First-principles data

PET-OMAD-S (machine-learned potential) predicts that P replacing S (P_S) (next to 1 Cd and 3 Hg) in ordered Cd0.5Hg0.5S in P3m1, no. 156 (1 out of 18) has a substitution energy of 1.29 eV.
PBE0 gives Mn replacing Ga (Mn_Ga) (site 2 of 3) in ordered In0.25Ga0.75N in P3m1, no. 156 (x_Mn = 8.33%) a calculated largest spacing between adjacent energy levels near the Fermi level of 0.924 eV, a calculated ε(lowest unoccupied) − ε(highest occupied) of 0.000 eV, a total spin magnetic moment of the cell of 4 μ_B and a highest spin magnetic moment among all atomic sites of 3.902 μ_B. When In0.25Ga0.75N (alloy, wurtzite, P63mc) is measured, the band gap is 2.71 eV (film, spectroscopic ellipsometry).
GFN1-xTB (tight binding) predicts that N replacing C (N_C) (site 3 of 4) in Si2CGe in P3m1, no. 156 (1 out of 12) has a DOS near EF (about ±0.4 eV) of 0.155 states/eV per atom.
r²SCAN predicts that a (1 0 0)-oriented surface of TaAs2 (tantalum diarsenide) in C2/m, no. 12 (8.1 Å slab) has a surface energy σ of 1.56 J/m².
GGA-PBEsol gives a neutral N vacancy in Ti4C3N in R-3m (32-atom cell) a DOS near EF (about ±0.4 eV) of 0.233 states/eV per atom.
GGA-PBEsol gives WPtPd in Imm2 (under -1.2% of biaxial strain in the (001) plane (on the ordered crystal's own axes)) a DOS near EF (about ±0.4 eV) of 0.518 states/eV per atom.
GGA-PBE predicts that a (100) surface slab of CuAl (≈9 Å thick, Al → Pt substitution at the outermost Al sites) has an E_vac − EF of 4.20 eV.
MACE-MPA-0 (machine-learned potential) predicts that a neutral Si interstitial in Sn3Ge3Si2 in P3m1 (32-atom cell, from the pure elements) has a defect formation enthalpy ΔHf of 1.81 eV.
r²SCAN gives Zn replacing Si (Zn_Si) in NiCo3Si8 in Pm-3m, no. 221 (1 out of 16) a substitution energy of 1.14 eV.
GGA-PBEsol gives Cd replacing Ag (Cd_Ag) (next to 10 Ag and 2 Cu) in AlCu3Ag4 in Pmm2, no. 25 (x_Cd = 12.5%) a DOS near EF (about ±0.4 eV) of 0.289 states/eV per atom.
SevenNet-0 (machine-learned potential) gives a neutral interstitial Li atom (Li_i) in InSb (indium(III) antimonide) (in the antimony-rich limit, using a cell of 32 atoms) a defect formation enthalpy ΔHf of -0.60 eV.
r²SCAN gives beta-silicon nitride(0001) surface in P63/m, no. 176 (7.3 Å slab) an ionization potential of 6.02 eV.